DFT results

fluorite-type cobalt disilicide, ISPIN = 1
functional: DFT-r2SCAN
average volume per atom: 12.5 Å³ per atom
lab value: CoSi2 (Fm-3m): volume = 12.87 Å³/atom (diffraction)